Calculated properties

[DFT-PBE] 4H-ZnS (P63mc), Cl substituting for S (site 2 of 2), under +2.4% of biaxial strain in the (0001) plane, 6.25% Cl: lattice constant a = 3.941 Å, lattice constant c = 12.55 Å, mean distance from the doped site to its 4 nearest neighbours = 2.608 Å, change in volume per atom = 1.035 %
[DFT (LDA)] 2H-TaS2, 2D sheet, 2 layers: work function = 6.21 eV [experiment: TaS2 (P63/mmc): work function = 5.6 eV]
[AM05] ZrAl3 (C2/m), W_Zr center, 1 in 8: density of states within about 0.4 eV of the Fermi level = 0.310 states/eV per atom
[DFT-PBE] antifluorite Be2B (Fm-3m), neutral Va_Be center, 48-atom cell, Be-rich (remark: doubtful): formation energy = 2.82 eV
[DFT (LDA)] InAlAsP (P3m1), neutral P interstitial, 36-atom cell: theoretical widest gap near the Fermi level = 0.511 eV, theoretical gap between filled and empty levels = 0.000 eV
[DFT-r2SCAN] YLu3Ni4Sb4 (P-43m): electron effective mass = 0.71 m_e
[HSEsol] AgCu3O2, (0001)-oriented film, about 12 Å thick (on the ordered crystal's own axes), with S for the outermost O: ionization potential = 6.26 eV
[DFT (LDA)] BiCl3 (Pm-3m): volume = 38.6 Å³/atom [experiment: BiCl3 (Pna21): volume = 27.58 Å³/atom (diffraction)]
[SevenNet-0+D3(BJ) (machine-learned potential)] ordered In0.8Ga0.2P (R3m), (11-20) slab, 6.2 Å film: surface energy = 0.76 J/m2
[DFT-PBE] FeSi-type CoGe: formation energy = -0.20 eV/atom
[PBE+D3(BJ)] Hf3SSe5 (P3m1), As_Se center (site 4 of 5), 5% As (remark: doubtful): net spin moment of the cell = 0.331 μB, largest spin moment on one atom = 0.042 μB
[DFT-HSE06] BaSr3F8 (R-3m): theoretical widest gap near the Fermi level = 8.949 eV, theoretical gap between filled and empty levels = 8.949 eV
[DFT-r2SCAN] LuIn3Al4O12 (R3): electron effective mass = 0.34 m_e
[revPBE] CuPt-ordered Ga2AsSb (R3m), (11-20) surface, 6.3 Å film (remark: doubtful: it includes the strain energy of another functional's geometry): surface energy = 0.43 J/m2
[DFT-PBE] GeO2 (P4_32_12): volume = 15.7 Å³/atom [experiment: GeO2 (P42/mnm): volume = 9.26 Å³/atom (diffraction)]
[DFT-PBEsol] Ca3NbO4 (Pm-3m): lattice constant a = 4.626 Å